DFT results

| Crystal | Space group | System | Theory | Remark | Result | experiment |
|---|---|---|---|---|---|---|
| BaSO4 | Pnma, no. 62 | - | HSE06+D3 | - | unit-cell edge length a 8.810 Å; unit cell dimension b 5.424 Å; lattice constant c 7.108 Å | a = 8.879, b = 5.454, c = 7.154 Å (diffraction, on the paper's own axes) |
| Tl6SeI4 | P4/mnc | - | RPBE | it relaxed far from the starting structure | calculated lowest direct bandgap 2.17 eV | band gap 1.86 eV (tetragonal, direct) |
| C15 HfZn2 | Fd-3m | - | revTPSS | - | unit-cell edge length a 7.224 Å | a = 7.32 Å (diffraction) |
| CuBa2TeO6 | C2/m, no. 12 | - | optB86b-vdW | - | formation enthalpy -1.96 eV atom⁻¹ | - |
| EuLi2GeS4 | I-42m, no. 121 | - | r2SCAN | - | magnetization M 0.88 μB per atom | - |
| zinc-blende CuBr | - | - | LAK | - | bulk modulus K 45 GPa | bulk modulus 36.6 GPa (powder, high-pressure neutron diffraction) |
| TaCl5 | C2/m | - | r2SCAN+rVV10 | - | calculated E_gap 3.04 eV | - |
| antifluorite Na2S | Fm-3m | - | MS2 | - | V/N 22.7 A^3/atom | volume 23.39 Å³/atom (diffraction) |
| perovskite SnCaO3 | - | - | HSEsol | - | G (polycrystalline average) 93.3 GPa; tensile modulus (isotropic) 238 GPa; aggregate Poisson's ratio 0.276; elastic stiffness constant C11 322 GPa; elastic stiffness constant C12 110 GPa; elastic stiffness constant C13 130 GPa | shear modulus 88 GPa (powder, ultrasonic interferometry) |
| GaPd | P213, no. 198 | - | r2SCAN | - | V/N 14.8 A^3/atom | volume 14.68 Å³/atom (295 K, diffraction) |
| rock-salt LaS | Fm-3m | - | revPBE | - | bulk modulus K 76 GPa | bulk modulus 83 GPa (fcc) |
| Nb | Im-3m, no. 229 | - | r2SCAN+D4 | - | magnetization M 0.00 μB per atom | - |
| KNbO3 | Pm-3m | - | HSE06+D3 | - | V/N 12.4 A^3/atom | KNbO3 (P4mm): volume 12.98 Å³/atom (diffraction) |
| portlandite CaO2H2 | - | - | r2SCAN | - | unit-cell edge length a 3.582 Å; lattice constant c 4.829 Å | a = 3.58 Å |
| CuBaSeF | P4/nmm, no. 129 | r2SCAN-optimized structure | HSE06 | - | calculated lowest direct bandgap 2.55 eV | band gap 3.0 eV (298 K, bulk sample, undoped) |
| cubic SnMg2 | - | - | B3LYP | - | G (polycrystalline average) 33.6 GPa; tensile modulus (isotropic) 80.0 GPa; aggregate Poisson's ratio 0.190; elastic stiffness constant C11 83.5 GPa; elastic stiffness constant C12 22.7 GPa; elastic stiffness constant C13 22.7 GPa | shear modulus 34.2 GPa (Voigt average from measured stiffnesses), C11 82 GPa, C12 20.8 GPa |